Computed values

DFT (r2SCAN) gives MnRhBe2 (#225) a bulk modulus of 176 GPa.
HSEsol gives PbMg8Be7Te16 (I-4) a density of 4.60 g/cm³ and an energy above competing phases of 81 meV/atom.
DFT (r2SCAN) gives In3AlAs4 (#121) a volume of 26.9 Å³/atom.
HSE06+D3 gives MoSeS (Pnma) (remark: relaxed again to a volume 9% smaller than its try's) a strongest Raman line above 50 cm⁻¹ in HSE06 of 252 cm⁻¹, a scattering efficiency of the strongest Raman line above 50 cm⁻¹ in HSE06 of 3200.0 10⁻⁹ per cm and steradian, a scattering efficiency of all the Raman lines above 50 cm⁻¹, longitudinal ones aside, in HSE06 of 7964.8 10⁻⁹ per cm and steradian, a share of the strongest Raman line in the spectrum's area, in HSE06 of 40 % and a highest vibration at Γ, without the longitudinal shift, in HSE06 of 467 cm⁻¹. In experiments on MoSeS (Janus 2H-type monolayer, P3m1), the highest zone-centre phonon is 444 cm⁻¹ (monolayer, 10 K, Raman).
DFT (r2SCAN) predicts that the (101) surface of Sr5O4 (I4/m) has a surface energy of 0.63 J/m2.
DFT (r2SCAN) predicts that the (121) surface of Hf3P (P42/n) has a work function of 3.66 eV.
DFT (r2SCAN) gives the (310) Ta5W surface (#12) a surface energy of 2.72 J/m2.
r2SCAN+U gives mawbyite (PbFe2(AsO4)2(OH)2) a bulk modulus of 95 GPa.
hybrid DFT (HSE06) gives Cu2HgSnTeSe3 (#8) a calculated band gap of 0.28 eV.
hybrid DFT (HSE06) gives monoclinic InVO4 (#12) a calculated least direct gap of 4.78 eV, a density of 4.62 g/cm³ and an energy above competing phases of 20 meV/atom. Experiment gives InVO4 (phase not stated) a density of 4.61 g/cm³ (crystalline phase).
DFT (r2SCAN) gives the (01-18) surface of MgCdTe2 (R3m) a surface energy of 0.33 J/m2.
r2SCAN+rVV10 gives the (20-1) N2S3O5 surface (#14) a surface energy of 0.17 J/m2.
DFT (r2SCAN) gives the (0001) NbS surface (#187) a work function of 5.16 eV.
RPBE gives the (010) Fe6Ga2Al surface (#12) an adsorption energy of H by RPBE of -0.30 eV, an adsorption energy of CH3 by RPBE of 1.03 eV and an adsorption energy of H less that of CH3 by RPBE of -1.33 eV.
rev-vdW-DF2 predicts that TiBi (#129) has a volume of 24.3 Å³/atom.
DFT (r2SCAN) gives Sc2MgO (#194) a shear modulus of 46 GPa and a Young's modulus of 117 GPa.